DFT results

| formula | lab value | theory | volume [Å³ per atom] |
|---|---|---|---|
| gamma-CsPbI3 | volume = 47.46 Å³/atom (295 K, diffraction) | DFT (PBEsol) | 43.8 |